Computed values

- rhombohedral CdTe (cadmium telluride) (space group R-3m): rev-vdW-DF2 volume 32.6 Å^3/atom [measured: CdTe (F-43m): volume 34.01 Å³/atom (diffraction)]
- BaCaSr2Zn2Bi4 (space group Cm), +1.5% biaxial strain in the (001) plane: PET-OMat-S (machine-learned potential) strain energy 2.176 meV/atom, average in-plane stress (σxx + σyy)/2 (tensile > 0) 0.672 GPa
- C5H5F3Zr (space group P21/m), at 1.5 GPa: r2SCAN+D3(BJ) volume 10.3 Å^3/atom
- orthorhombic Al2B5N4As3 (space group Imm2): GFN1-xTB (tight binding) electronic DOS in a window of about ±0.4 eV centered on the Fermi energy 0.134 states/eV per atom
- hexagonal Y3Ni2MnAl3 intermetallic (space group P-62m): PBEsol+SOC electronic DOS in a window of about ±0.2 eV centered on the Fermi energy 0.748 states/eV per atom, maximum local spin moment 2.559 Bohr magnetons, largest absolute orbital contribution to an atom's magnetic moment 0.017 Bohr magnetons
- rhombohedral Mo3TaC2N2 (space group R-3m): BLYP electronic DOS in a window of about ±0.2 eV centered on the Fermi energy 0.561 states/eV per atom
- hcp Ru (space group P63/mmc), (0001)-plane biaxial strain: +1.6%: HSE06 hybrid DFT calculated band gap 0.00 eV [measured: unstrained Ru (P63/mmc): band gap 0 eV (a metal, no gap)]
- tetragonal Sc2TiZnN (scandium titanium zinc nitride) (space group P4/mmm): PET-OMat-S (machine-learned potential) C44 80.18 GPa, Hill-averaged Poisson ratio 0.212, longitudinal sound velocity vl (polycrystalline) 7.128 km/s, isotropic aggregate VS 4.308 km/s, θD from elastic constants 563.3 K
- orthorhombic PuIn2 intermetallic (space group Cmmm), (100)-plane biaxial strain: +2.25%: PET-OMat-S (machine-learned potential) (remark: not the ground state) strain energy 4.909 meV/atom, average in-plane stress (σxx + σyy)/2 (tensile > 0) 1.311 GPa
- orthorhombic Ca2PtPdPb4 intermetallic (space group Amm2), fixed Ba2PtPdPb4 cell: r2SCAN meta-GGA electronic DOS in a window of about ±0.2 eV centered on the Fermi energy 0.427 states/eV per atom
- orthorhombic Cs2MgClI3 (space group Immm): BEEF-vdW E_f -1.70 eV per atom
- tetragonal RuIn3 intermetallic (space group P42/mnm), (110)-plane biaxial strain: +3%: r2SCAN meta-GGA strain energy 20.74 meV/atom, average in-plane stress (σxx + σyy)/2 (tensile > 0) 4.743 GPa